Calculated properties

Mg6FeGe2 [P-62m] (biaxial ε∥ = -3%, (11-20) plane) was studied in HSE03, where its computed band gap equals 0.00 eV. Rh6NdGe4 [P-6m2] (pressurized to 12 GPa) was studied in r²SCAN, where its change in volume equals -5.295 %. Within vdW-DF3-opt1, Nb4Ta3 [R3m] (at the lattice parameters of Ta3Mo4) is found to have a density of states within about 0.2 eV of the Fermi level of 1.340 states/eV per atom. Within rVV10, C22H12N2O2S [P-1] (pressurized to 2 GPa) (remark: doubtful) is found to have an electron effective mass of 4.10 m_e. Within PET-OMAD-S (machine-learned potential), WScO4 [Cmmm] is found to have a lowest optical phonon at the zone centre (negative if imaginary) of 135.2 cm⁻¹. Ba3O [Cmme] was studied in SCAN+rVV10, where its volume equals 53.8 Å³/atom. Within SOGGA, Hg2Cs2Br2I3Cl [Pm] (-1.6% [001] uniaxial strain) (remark: doubtful: the result may have an error that comes from the set-up or the analysis) is found to have an electron effective mass of 0.47 m_e. Al6GaN4As3 [R3m] was studied in PBEsol, where its density of states within about 0.4 eV of the Fermi level equals 0.193 states/eV per atom. Al2B3P4As [R3m] was studied in SevenNet-l3i5 (machine-learned potential), where its bulk modulus equals 105 GPa. Within PBEsol+DMFT, Co5Ir2Pt3 [P3m1] is found to have a largest lasting moment of a d shell in the paramagnet of 1.129 μB, a largest instantaneous moment of a d shell of 1.729 μB and a mass enhancement of the quasiparticles of 2.235. Nb7V2 [C2/m] (pressurized to 2 GPa) was studied in PBEsol, where its volume equals 16.4 Å³/atom. CS2 [P42/mnm] (+1.5% biaxial strain in the (001) plane) was studied in HSE06+D3 (remark: doubtful), where its hole mass (harmonic mean over directions) equals 1.212 m_e. Within HSE06, Ni2Li [Pnma] (at the lattice parameters of MgNi2) is found to have a magnetic moment of 0.46 μB/atom. Within r²SCAN, Mn2CoSn [F-43m] is found to have a lattice constant a of 6.208 Å, a density of 7.984 g/cm³, a mean distance to the nearest neighbour of 2.688 Å, a shortest distance from Sn to its first shell of neighbours of 2.688 Å and a longest distance from Sn to its first shell of neighbours of 2.688 Å. When it is measured, a = 6.059 Å (polycrystal, powder XRD). Se2Br [C2/m] was studied in rev-vdW-DF2, where its mean distance from the Br site to its 2 nearest neighbours equals 2.756 Å. PdNiYb2Sb2 [P-4m2] was studied in PBEsol (remark: doubtful: the cells may be in different spin or electronic states, so their differences needn't come from the stated change), where its bulk modulus equals 86 GPa. Pd18Ta2Cd3Zn [I4mm] was studied in r²SCAN, where its formation energy equals -0.40 eV/atom. AlZn2LiO4 [I-42m] was studied in PBEsol, where its volume equals 10.9 Å³/atom. Within MS0, MnMg2IBr5 [Cm] (antiferromagnetic order between adjacent (010) planes) is found to have a magnetic moment of 0.00 μB/atom. Within PBEsol, FeCaSrMgO6 [F-43m] is found to have a formation energy of -1.86 eV/atom. Within HSE06, CdMg2ZnS4 [P3m1] (P3m1 order with 40% unlike pairs) is found to have a volume of 22.7 Å³/atom. Within r²SCAN, RuZr3Si3 [C2/m] is found to have a density of 6.332 g/cm³, a mean distance to the nearest neighbour of 2.545 Å, a lattice constant a of 10.05 Å, a lattice constant b of 3.949 Å, a lattice constant c of 12.94 Å and a β of the conventional cell of 110.4 °. Within PET-OMAD-S+D3(BJ) (machine-learned potential), Sc2GaAlN4 [Cm] is found to have a lowest optical phonon at the zone centre (negative if imaginary) of 152.7 cm⁻¹. Within r²SCAN, BiCu2AgF8 [I-4] is found to have a volume of 13.3 Å³/atom.